Simulation summary

MgAu2AgAl2 [P-3m1] by SevenNet-l3i5 (machine-learned potential) -> shear modulus (VRH average) 15.84 GPa, E$_{Hill}$ 45.05 GPa, elastic stiffness constant C$_{11}$ 146.1 GPa, elastic stiffness constant C$_{12}$ 101.2 GPa, elastic stiffness constant C$_{13}$ 80.45 GPa, elastic stiffness constant C$_{33}$ 95.70 GPa
ordered AlP$_{0.75}$As$_{0.25}$ [Amm2, no. 38] by PET-MAD-S 1.6 (machine-learned potential) -> shear modulus (VRH average) 45.34 GPa, E$_{Hill}$ 113.5 GPa, Poisson's ratio ν$_{H}$ in the Hill approximation 0.252, Vickers hardness (empirical model) 6.846 GPa, longitudinal wave speed c$_{L}$ in a polycrystal 7.098 km s⁻¹, transverse wave speed c$_{T}$ in a polycrystalline solid 4.088 km s⁻¹
AlMoPt6 [P4/mmm] by PET-OMAD-S (machine-learned potential) -> shear modulus (VRH average) 94.62 GPa, E$_{Hill}$ 252.3 GPa, elastic stiffness constant C$_{11}$ 349.7 GPa, elastic stiffness constant C$_{12}$ 210.1 GPa, elastic stiffness constant C$_{13}$ 199.8 GPa, elastic stiffness constant C$_{33}$ 348.9 GPa
Ti3Co2IrAl6 [Cmmm] by PET-OMat-S (machine-learned potential) -> shear modulus (VRH average) 81.42 GPa, E$_{Hill}$ 203.1 GPa, highest Γ-point phonon frequency of the simulation cell 370.1 1/cm, energy of mixing ΔE$_{mix}$ (reference states: TiCoAl$_{2}$ and TiIrAl$_{2}$, both in space group P4/mmm) 3.147 meV/atom, Poisson's ratio ν$_{H}$ in the Hill approximation 0.247, longitudinal wave speed c$_{L}$ in a polycrystal 6.393 km s⁻¹
Ni$_{5}$Sn [C2/m, no. 12] by PET-OMat-S (machine-learned potential) -> shear modulus (VRH average) 62.49 GPa, E$_{Hill}$ 167.7 GPa, Poisson's ratio ν$_{H}$ in the Hill approximation 0.342, longitudinal wave speed c$_{L}$ in a polycrystal 5.273 km s⁻¹, transverse wave speed c$_{T}$ in a polycrystalline solid 2.585 km s⁻¹, elastic Debye temperature θ$_{D}$ 375.5 K
Ag$_{4}$SrP$_{2}$ [R$\bar{3}$m, no. 166] by PET-OMat-S (machine-learned potential) -> shear modulus (VRH average) 21.73 GPa, E$_{Hill}$ 58.77 GPa, elastic stiffness constant C$_{11}$ 117.2 GPa, elastic stiffness constant C$_{12}$ 63.61 GPa, elastic stiffness constant C$_{13}$ 37.20 GPa, elastic stiffness constant C$_{33}$ 96.81 GPa
Al$_{3}$P$_{2}$Sb [Imm2, no. 44] by DFT-r2SCAN -> shear modulus (VRH average) 44.43 GPa, E$_{Hill}$ 111.7 GPa, Poisson's ratio ν$_{H}$ in the Hill approximation 0.257, Vickers hardness (empirical model) 6.709 GPa, longitudinal wave speed c$_{L}$ in a polycrystal 6.553 km s⁻¹
Ca2Mg3Ag [R-3m] by DFT-PBEsol -> shear modulus (VRH average) 19.66 GPa, E$_{Hill}$ 50.06 GPa, elastic stiffness constant C$_{11}$ 62.99 GPa, elastic stiffness constant C$_{12}$ 24.25 GPa, elastic stiffness constant C$_{13}$ 21.83 GPa, elastic stiffness constant C$_{33}$ 69.26 GPa
tellurium [P3$_{1}$21, no. 152] by DFT-r2SCAN -> shear modulus (VRH average) 11.30 GPa, E$_{Hill}$ 27.54 GPa, elastic stiffness constant C$_{11}$ 20.67 GPa, elastic stiffness constant C$_{12}$ 5.39 GPa, elastic stiffness constant C$_{13}$ 16.70 GPa [measured: shear modulus 16 GPa (trigonal), Young's modulus 43 GPa (trigonal), C11 33 GPa (single crystal), C12 8.45 GPa (single crystal), C13 24.9 GPa (trigonal, single crystal, constant electric field)]
AlScZr$_{2}$ [P4mm, no. 99] by MACE-MPA-0 (machine-learned potential) -> shear modulus (VRH average) 34.79 GPa, E$_{Hill}$ 92.01 GPa, elastic stiffness constant C$_{11}$ 143.2 GPa, elastic stiffness constant C$_{12}$ 31.71 GPa, elastic stiffness constant C$_{13}$ 81.07 GPa, elastic stiffness constant C$_{33}$ 105.2 GPa
Al3P2Bi [P-4m2] by DFT-PBEsol -> shear modulus (VRH average) 31.87 GPa, E$_{Hill}$ 82.74 GPa, elastic stiffness constant C$_{11}$ 111.8 GPa, elastic stiffness constant C$_{12}$ 42.42 GPa, elastic stiffness constant C$_{13}$ 52.75 GPa, elastic stiffness constant C$_{33}$ 95.19 GPa
TiTeHI [R3m, no. 160] by PET-OMat-S+D3(BJ) (machine-learned potential) -> shear modulus (VRH average) 27.62 GPa, E$_{Hill}$ 68.37 GPa, elastic stiffness constant C$_{11}$ 136.6 GPa, elastic stiffness constant C$_{12}$ 44.30 GPa, elastic stiffness constant C$_{13}$ 10.00 GPa, elastic stiffness constant C$_{33}$ 49.98 GPa
Cs$_{2}$NaIrO$_{6}$ [Fm$\bar{3}$m, no. 225] by DFT-PBEsol -> shear modulus (VRH average) 22.77 GPa, E$_{Hill}$ 58.14 GPa, elastic stiffness constant C$_{11}$ 67.08 GPa, elastic stiffness constant C$_{12}$ 31.56 GPa, elastic stiffness constant C$_{44}$ 26.89 GPa
MgCd4Te5 [I-4m2] by PET-OMAD-S (machine-learned potential) -> shear modulus (VRH average) 12.53 GPa, E$_{Hill}$ 33.98 GPa, elastic stiffness constant C$_{11}$ 60.18 GPa, elastic stiffness constant C$_{12}$ 23.65 GPa, elastic stiffness constant C$_{13}$ 34.22 GPa, elastic stiffness constant C$_{33}$ 48.88 GPa
Ta2V3Cu [R-3m] by PET-OMat-S (machine-learned potential) -> shear modulus (VRH average) 57.70 GPa, E$_{Hill}$ 155.7 GPa, elastic stiffness constant C$_{11}$ 233.6 GPa, elastic stiffness constant C$_{12}$ 146.0 GPa, elastic stiffness constant C$_{13}$ 124.4 GPa, elastic stiffness constant C$_{33}$ 296.1 GPa
Ta$_{4}$Nb$_{2}$MoW$_{5}$ [I4mm, no. 107] by PET-OMat-S (machine-learned potential) -> shear modulus (VRH average) 61.86 GPa, E$_{Hill}$ 170.3 GPa, highest Γ-point phonon frequency of the simulation cell 235.4 1/cm, energy of mixing ΔE$_{mix}$ (reference states: Ta$_{2}$NbMo$_{3}$ and Ta$_{2}$NbW$_{3}$, both in space group P4/mmm) 0.173 meV/atom, Poisson's ratio ν$_{H}$ in the Hill approximation 0.377, longitudinal wave speed c$_{L}$ in a polycrystal 4.478 km s⁻¹
K2LaO6Ru [Fm-3m, cubic] by PET-OMAD-S (machine-learned potential) -> shear modulus (VRH average) 22.52 GPa, E$_{Hill}$ 63.13 GPa, elastic stiffness constant C$_{11}$ 204.2 GPa, elastic stiffness constant C$_{12}$ 58.50 GPa, elastic stiffness constant C$_{44}$ 7.36 GPa, Poisson's ratio ν$_{H}$ in the Hill approximation 0.402
Cd4ZnO5 [I4] by MACE-MPA-0 (machine-learned potential) -> shear modulus (VRH average) 42.80 GPa, E$_{Hill}$ 114.8 GPa, elastic stiffness constant C$_{11}$ 190.4 GPa, elastic stiffness constant C$_{12}$ 102.2 GPa, elastic stiffness constant C$_{13}$ 95.39 GPa, elastic stiffness constant C$_{33}$ 138.3 GPa
HfW2N3 [R32] by PET-MAD-S 1.6 (machine-learned potential) -> shear modulus (VRH average) 189.4 GPa, E$_{Hill}$ 470.5 GPa, elastic stiffness constant C$_{11}$ 557.5 GPa, elastic stiffness constant C$_{12}$ 179.4 GPa, elastic stiffness constant C$_{13}$ 158.6 GPa, elastic stiffness constant C$_{33}$ 634.0 GPa
Al$_{3}$As$_{2}$Sb [Cmc2$_{1}$, no. 36] by PET-OMAD-S (machine-learned potential) -> shear modulus (VRH average) 31.21 GPa, E$_{Hill}$ 79.97 GPa, Poisson's ratio ν$_{H}$ in the Hill approximation 0.281, Vickers hardness (empirical model) 4.713 GPa, longitudinal wave speed c$_{L}$ in a polycrystal 5.108 km s⁻¹, transverse wave speed c$_{T}$ in a polycrystalline solid 2.818 km s⁻¹
Ga2InAsSb2 [Imm2] by N12 -> shear modulus (VRH average) 29.96 GPa, E$_{Hill}$ 75.08 GPa, Poisson's ratio ν$_{H}$ in the Hill approximation 0.253, Vickers hardness (empirical model) 4.524 GPa, longitudinal wave speed c$_{L}$ in a polycrystal 4.033 km s⁻¹, transverse wave speed c$_{T}$ in a polycrystalline solid 2.319 km s⁻¹
CsNa$_{2}$As [R3m, no. 160] by MACE-MPA-0 (machine-learned potential) -> shear modulus (VRH average) 7.52 GPa, E$_{Hill}$ 18.57 GPa, elastic stiffness constant C$_{11}$ 33.93 GPa, elastic stiffness constant C$_{12}$ 8.41 GPa, elastic stiffness constant C$_{13}$ 1.44 GPa, elastic stiffness constant C$_{33}$ 20.14 GPa
YScV$_{2}$O$_{8}$ [I$\bar{4}$, no. 82] by DFT-r2SCAN -> shear modulus (VRH average) 61.06 GPa, E$_{Hill}$ 162.9 GPa, highest Γ-point phonon frequency of the simulation cell 840.5 1/cm, energy of mixing ΔE$_{mix}$ (reference states: ScVO$_{4}$ and YVO$_{4}$, both in space group I41/a) 12.09 meV/atom, Poisson's ratio ν$_{H}$ in the Hill approximation 0.334, longitudinal wave speed c$_{L}$ in a polycrystal 7.373 km s⁻¹
Ge$_{3}$Ga$_{3}$Sb$_{3}$Se$_{2}$S [P31m, no. 157] by HSE06+D3(BJ) -> shear modulus (VRH average) 23.70 GPa, E$_{Hill}$ 58.41 GPa, highest Γ-point phonon frequency of the simulation cell 310.6 1/cm, energy of mixing ΔE$_{mix}$ (reference states: GeGaSbSe and GeGaSbS, both in space group P3m1) -1.390 meV/atom, Poisson's ratio ν$_{H}$ in the Hill approximation 0.232